Simulation summary

With LDA, we obtain for CaPtSiGe2 [I4mm] (+2.4% biaxial strain in the (110) plane) (remark: without LO-TO splitting) a top zone-centre optical mode of 380 cm-1.
With HSE06, we obtain for Nb3Ru4Cu [I4/mmm] a N(E) within ~0.2 eV of E_F of 0.182 states/eV per atom, a Voigt–Reuss–Hill shear modulus of 124.1 GPa, an E_VRH of 320.4 GPa, an elastic stiffness constant C11 of 434.5 GPa, an elastic stiffness constant C12 of 167.7 GPa and an elastic stiffness constant C13 of 172.4 GPa.
With MACE-MPA-0 (machine-learned potential), we obtain for Y₂HfTiN₂O₄ [C2] a V/N of 12.6 Å³ per atom.
Calculations on Sr₃SSe₂ [P3̄m1] with HSE06 yield a calculated direct gap E_g,dir of 3.751 eV.
Calculations on GaAl₂BN₄ [I4̄] with PET-MAD-S 1.6 (machine-learned potential) yield an elastic stiffness constant C44 of 211.4 GPa, a ν (Hill average) of 0.223, an empirically estimated Vickers hardness of 23.07 GPa, a longitudinal acoustic velocity (polycrystalline average) of 10.06 km/s, a polycrystalline transverse sound velocity of 6.006 km/s and an elastic Debye temperature θ_D of 939.8 K.
Calculations on Cd2CoSn [P63/mmc] with PBEsol yield a ρ of 9.131 g/cm^3, a nearest-neighbor distance averaged over all atoms of 2.665 Å, a lattice parameter along the a axis of 4.396 Å, a unit-cell parameter c of 8.747 Å and a Cd-site bond length averaged over the 11 nearest neighbours of 2.939 Å.
Calculations on PtAg3 [Pm-3m] (+1% uniaxial strain along [111]) with r²SCAN+SOC yield a V/N of 16.6 Å³ per atom.
Calculations on CdBeSSe [P4̄m2] with r2SCAN yield a heat of formation of -0.85 eV per atom.
Calculations on inverse perovskite Sr₃NSb (-2% biaxial strain in the (001) plane) with HSE06 yield a calculated band gap of 0.81 eV. Experimentally, unstrained Sr3NSb (Pm-3m) has a band gap of 1.15 eV (powder, diffuse reflectance).
Calculations on AuBrCl [P21/m] with vdW-DF3-opt2 yield a N(E) within ~0.2 eV of E_F of 0.723 states/eV per atom.
Calculations on YScIn2N4 [I4/mmm] (at 8 GPa) with LDA yield a calculated direct gap E_g,dir of 0.484 eV.
With OFR2, we obtain for GaAlIn2SbAs3 [Pmm2] a V/N of 26.6 Å³ per atom.
Calculations on ZrNi2Al [Fm-3m] with PBEsol yield a V/N of 13.9 Å³ per atom.
Calculations on 1T-PtSe₂ (+0.5% uniaxial strain along [11-20]) with vdW-DF2 (remark: without LO-TO splitting) yield a top zone-centre optical mode of 197 cm-1.
Calculations on Sr2MgZn [P4/mmm] (+1.12% shear strain between [100] and [001]) with r2SCAN yield a N(E) within ~0.2 eV of E_F of 0.754 states/eV per atom, an average band velocity magnitude at E_F of 4.542 10⁵ m/s, an E(ε) − E(0) of 0.301 meV/atom and a stress in shear of 0.259 GPa.
Calculations on ScPdAg₄ [F4̄3m] with MACE-MPA-0 (machine-learned potential) yield a V/N of 18.7 Å³ per atom.
Calculations on ScAlO₃ [P2₁/m] (+1.5% biaxial strain in the (100) plane) with r2SCAN yield a maximum first-shell bond length around oxygen of 2.185 Å and an out-of-plane strain normal to (100) of -1.549 %.
Calculations on In₃Al₃P₂As₄ [P3m1] with MACE-MPA-0 (machine-learned potential) yield a Voigt–Reuss–Hill shear modulus of 27.71 GPa, an E_VRH of 73.20 GPa, an elastic stiffness constant C11 of 113.5 GPa, an elastic stiffness constant C12 of 49.68 GPa, an elastic stiffness constant C13 of 40.47 GPa and an elastic stiffness constant C33 of 124.7 GPa.
With r2SCAN, we obtain for SrCo₂Ga₂ [I4/mmm] a V/N of 17.9 Å³ per atom.
With PET-MAD-S 1.6 (machine-learned potential), we obtain for ferroelectric orthorhombic HfO₂ (-1.5% uniaxial strain along [001]) an E(ε) − E(0) of 3.021 meV/atom and a σ (uniaxial, tension positive) of -5.573 GPa.
Calculations on AlBN₂ [Pm] (+2% uniaxial strain along [100]) with rVV10 (remark: without LO-TO splitting) yield a top zone-centre optical mode of 1391 cm-1.
With OFR2, we obtain for ReRhCoSi [F-43m] (on the lattice of MnRhCoSi) a N(E) within ~0.2 eV of E_F of 1.385 states/eV per atom, an average band velocity magnitude at E_F of 2.178 10⁵ m/s, a DOS spin polarization near E_F of -39.76 % and a maximum local spin moment of 1.093 μB.
With HSE06, we obtain for PdCuAsO [P4/nmm] a heat of formation of -0.20 eV per atom.
Calculations on Cu₅Si [P6̄2m] (-3% uniaxial strain along [11-20], other dimensions held) with r2SCAN yield a lowest zone-centre optic mode frequency (negative when imaginary) of 112.3 cm-1.
With PBEsol, we obtain for PbGe₂Si₅ [P3m1] a heat of formation of 0.17 eV per atom.
Calculations on PdPtNi₈ [P4/m] with PBEsol yield an alloy formation enthalpy from the I4/m parent compounds PtNi₄ and PdNi₄ of 0.276 meV/atom, a ν (Hill average) of 0.318, a longitudinal acoustic velocity (polycrystalline average) of 5.623 km/s, a polycrystalline transverse sound velocity of 2.905 km/s and an elastic Debye temperature θ_D of 430.7 K.
Calculations on Co₃NiSi₈ [Pm3̄m] with r2SCAN yield an electron-phonon interaction constant lambda of 0.291 and an electronic MFP λ_e (T = 300 K) of 15.83 nm.
Calculations on In₄GaAl₃Sb₈ [I4̄m2] with r2SCAN yield a lattice parameter along the a axis of 8.980 Å, a unit-cell parameter c of 12.74 Å, a ρ of 5.120 g/cm^3 and a nearest-neighbor distance averaged over all atoms of 2.721 Å.
With PBEsol, we obtain for YbHgSn [P6₃mc] (-1% biaxial strain in the (0001) plane) (remark: without LO-TO splitting) a top zone-centre optical mode of 148 cm-1.
With PET-OMat-S (machine-learned potential), we obtain for Mg2Pb2SeTe3 [P-4m2] a V/N of 39.3 Å³ per atom.
Calculations on SiGeO4 [Cc] (-0.8% biaxial strain in the (001) plane) with r2SCAN yield an E(ε) − E(0) of 0.423 meV/atom and a mean in-plane stress σ_∥ (positive = tensile) of -0.552 GPa.
Calculations on TiCuGe [P4/nmm] (on the lattice of ZrCuGe) with LDA yield a N(E) within ~0.2 eV of E_F of 0.619 states/eV per atom.